DFT results

Li2RaGeSe4 (I-42m), -0.8% uniaxial strain along [100]; DD-r2SCANH; calculated smallest direct gap: 2.946 eV
YNiSb (F-43m), +0.8% biaxial strain in the (001) plane; hybrid DFT (HSE06); calculated smallest direct gap: 1.475 eV
C6H9NO4S (P21/c), at 2 GPa; HSE06+D3; calculated smallest direct gap: 4.862 eV
K2Cd2STeSe (Cm); PBE0; calculated smallest direct gap: 2.837 eV
Ca2AuO2Cl (R-3m), +2% biaxial strain in the (0001) plane, other dimensions held; RS-DDH; calculated smallest direct gap: 4.930 eV
β-indium monoselenide (P63/mmc), started as P63/mmc; GW (G₀W₀@HSE06); calculated smallest direct gap: 1.552 eV [expt.: band gap = 1.34 eV (as the energy of the lowest free exciton, at 17 K, by optical absorption, on a single crystal)]
CSe2 (Pa-3), at 3 GPa; hybrid DFT (HSE06); calculated smallest direct gap: 2.808 eV; hole mass (harmonic mean over directions): 0.736 m_e
LaYO3 (lanthanum yttrium oxide) (R-3), at 3 GPa; SCAN+rVV10; calculated smallest direct gap: 4.872 eV
ClBr (P21/c); B3LYP; calculated smallest direct gap: 2.997 eV
KLiCrO4 (potassium lithium chromium oxide) (I-4), +2% biaxial strain in the (001) plane, other dimensions held; hybrid DFT (HSE06); calculated smallest direct gap: 4.671 eV; energy relative to the unstrained cell: 2.038 meV/atom; mean in-plane stress, positive in tension: 1.128 GPa
SnSi5N8 (Pm), +4.5% shear strain between [010] and [001]; GW (G₀W₀@r2SCAN); calculated smallest direct gap: 5.257 eV; median energy of the optical transitions: 11.59 eV
Hg2Be4S3Se3 (P3m1); r2SCANh; calculated smallest direct gap: 2.002 eV
O1-NiO2 (P-3m1); PBEsol0; calculated smallest direct gap: 3.638 eV
BaLaCuS2Te (Cmcm); SCAN0; calculated smallest direct gap: 2.475 eV
CB4Cl6O (R3m), at 4 GPa; MN12-SX; calculated smallest direct gap: 5.369 eV
SrLaScO4 (I4mm); DFT (r2SCAN); calculated smallest direct gap: 3.785 eV